Simulation summary

Q: What does r2SCAN+rVV10 give for cubic MnPo in F-43m, #216?
A: The volume is 34 Å³/atom.

Task: estimate the r²SCAN result for YIn5N6 in P3m1.
Answer: volume 16 Å³/atom

Q: What does r2SCAN+rVV10 give for CuInGaPSe2 in Imm2?
A: The volume is 23 Å³/atom.

Q: What does r2SCAN+rVV10 give for smithite (AgAsS2) in C2/c, #15?
A: The volume is 21 Å³/atom.
In experiments on it, the volume is 20.81 Å³/atom (diffraction).